Computed values

Formula & Space group & Method & Result & lab value \\
\hline
ScSb & Pm$\bar{3}$m & the RPA on formation and cohesion (on PBEsol's orbitals) & cohesive energy by the RPA 3.83 eV per atom; formation energy by the RPA -0.67 eV per atom & ScSb (Fm-3m): cohesive energy = 774 kJ/mol (heats of formation), formation enthalpy = -224 kJ/mol (298 K, direct synthesis calorimetry) \\
Zr$_2$Zn & I4/mmm & the RPA on formation and cohesion (on PBEsol's orbitals) & cohesive energy by the RPA 4.54 eV per atom & - \\
BaTi$_2$O$_5$ & C2 & the RPA on formation and cohesion (on PBEsol's orbitals) & cohesive energy by the RPA 6.09 eV per atom & - \\
CuInGeS4 & I-4 & the RPA on formation and cohesion (on PBEsol's orbitals) & cohesive energy by the RPA 3.39 eV per atom; formation energy by the RPA -0.53 eV per atom & - \\
BaHg$_2$Sn$_2$ & I4/mmm & the RPA on formation and cohesion (on PBEsol's orbitals) & cohesive energy by the RPA 2.19 eV per atom & - \\
Li13Sn5 & P-3m1 & the RPA on formation and cohesion (on r2SCAN's orbitals) & cohesive energy by the RPA 2.40 eV per atom & - \\
ZrAu$_3$ & Pmmn & the RPA on formation and cohesion (on PBEsol's orbitals) & cohesive energy by the RPA 4.44 eV per atom & - \\
BaGaSn & P$\bar{6}$m2 & the RPA on formation and cohesion (on PBEsol's orbitals) & cohesive energy by the RPA 3.15 eV per atom & - \\
LiSrN & P4$_2$/mmc & the RPA on formation and cohesion (on PBEsol's orbitals) & cohesive energy by the RPA 3.16 eV per atom; formation energy by the RPA -0.56 eV per atom & - \\
Be$_2$PN$_3$ & C222$_1$ & the RPA on formation and cohesion (on PBEsol's orbitals) & cohesive energy by the RPA 5.10 eV per atom; formation energy by the RPA -1.07 eV per atom & - \\
ZrTiSi2 & Pmc21 & the RPA on formation and cohesion (on PBEsol's orbitals) & cohesive energy by the RPA 5.56 eV per atom & - \\
NaCa$_2$In & Fm$\bar{3}$m & the RPA on formation and cohesion (on PBEsol's orbitals) & cohesive energy by the RPA 1.86 eV per atom & - \\
TiN & - & the RPA on formation and cohesion (on PBEsol's orbitals) & cohesive energy by the RPA 6.33 eV per atom & cohesive energy = 6.62 eV per atom (NaCl type) \\
D022 Pd$_3$In & - & the RPA on formation and cohesion (on PBEsol's orbitals) & cohesive energy by the RPA 3.75 eV per atom & - \\
Zr$_2$Ag & I4/mmm & the RPA on formation and cohesion (on PBEsol's orbitals) & cohesive energy by the RPA 5.01 eV per atom & - \\
ZrZnAl$_2$ & P4/mmm & the RPA on formation and cohesion (on PBEsol's orbitals) & cohesive energy by the RPA 3.87 eV per atom & - \\
Sr$_2$Ru$_2$GeN & Immm & the RPA on formation and cohesion (on PBEsol's orbitals) & cohesive energy by the RPA 4.47 eV per atom; formation energy by the RPA -0.39 eV per atom & - \\
LiPd$_3$ & Pm$\bar{3}$m & the RPA on formation and cohesion (on PBEsol's orbitals) & cohesive energy by the RPA 3.27 eV per atom; formation energy by the RPA -0.25 eV per atom & - \\
ScZrB$_4$ & P6/mmm & the RPA on formation and cohesion (on PBEsol's orbitals) & cohesive energy by the RPA 6.24 eV per atom & - \\
L12 ZrRh$_3$ & - & the RPA on formation and cohesion (on PBEsol's orbitals) & cohesive energy by the RPA 6.26 eV per atom & - \\
Pd$_2$In$_3$ & P$\bar{3}$m1 & the RPA on formation and cohesion (on PBEsol's orbitals) & cohesive energy by the RPA 3.37 eV per atom & - \\